Simulation summary

TiMn3O6 in R3 by MACE-MPA-0 (machine-learned potential) => shear modulus (VRH average) 53.32 GPa, VRH Young's modulus 144.2 GPa, second-order elastic constant C11 263.3 GPa, second-order elastic constant C12 137.6 GPa, second-order elastic constant C13 105.5 GPa, second-order elastic constant C33 242.6 GPa
WC-type MoN in P-6m2 by TPSS => average DOS within approximately ±0.2 eV of the Fermi level 0.555 states/eV per atom, avg. Fermi velocity vF 6.285 10⁵ m/s
Na3As in Fm-3m by PW91 => average volume per atom 23.1 A^3/atom [expt.: Na3As (P63/mmc): volume = 25.17 Å³/atom (diffraction)]
Hg3Bi2 in Pn-3m by SevenNet-0 (machine-learned potential) => lowest zone-centre optic mode frequency (negative when imaginary) -44.36 cm⁻¹
MgS in P63mc, -2.25% (11-20) biaxial strain by r2SCAN+D3(BJ)-ATM => lowest zone-centre optic mode frequency (negative when imaginary) 60.42 cm⁻¹, average high-frequency dielectric constant 3.786, direction-averaged n(0) 1.946 [expt.: unstrained MgS (Fm-3m): refractive index = 2.268 (at 589 nm, 298 K); unstrained MgS (rock-salt, Fm-3m): electronic permittivity = 5.11]
Cu2SSe in P3m1, +1.5% uniaxial strain along [0001] by DFT (PBE) => average volume per atom 18.9 A^3/atom
Ni9Al3C in P4/mmm, -2.4% biaxial strain in the (001) plane by PET-OMat-S (machine-learned potential) => strain energy 10.43 meV per atom, half-trace of the in-plane stress tensor (compression negative) -6.471 GPa
Mg2Zn3O5 in Immm, under an applied pressure of 4 GPa by PBE+D3 => calculated Eg 0.42 eV [expt.: Zn0.6Mg0.4O (alloy, wurtzite, P63mc): optical gap = 4.35 eV (film, 298 K, approximate, excitonic absorption edge, barrier layers, optical transmittance)]
Mg4ZrTiO8 in C2/m by DFT (PBE) => calculated Eg 2.94 eV
Ga2AsSb in R3m, uniaxially strained by +4.5% along [0001] by CHGNet 0.3.0 (machine-learned potential) => strain energy 4.624 meV per atom, tension-positive uniaxial stress 1.241 GPa
GeSi5N8 in Pm by DFT (PBEsol) (remark: without LO-TO splitting) => highest optical phonon frequency at Γ 1031 cm⁻¹
orthorhombic tridymite (SiO2) in C2221 by Vashishta (force field) => average volume per atom 14.4 A^3/atom [expt.: volume = 15.08 Å³/atom (diffraction)]